Benchmark for 1T-ZrTe2 (P-3m1)

Density: calculated: PBE 5.96 g/cm³; r2SCAN+D4 6.08 g/cm³; rVV10 6.116 g/cm³; r2SCAN+D3(BJ) 6.239 g/cm³; optB86b-vdW 6.45 g/cm³; rev-vdW-DF2 6.43 g/cm³; r2SCAN+rVV10 6.2 g/cm³; r²SCAN 5.89 g/cm³ | lab: 6.38 g/cm³
Lattice constant a: calculated: rVV10 4.015 Å; r2SCAN+rVV10 3.983 Å; r2SCAN+D3(BJ) 3.985 Å | lab: 3.95 Å (octahedral, metal-rich sample); 3.952 Å (CdI2 type); 3.946 Å (single crystal, single-crystal X-ray diffraction); 3.945 Å
Lattice constant c: calculated: r2SCAN+rVV10 6.739 Å; r2SCAN+D3(BJ) 6.708 Å; rVV10 6.736 Å | lab: 6.63 Å (octahedral, metal-rich sample)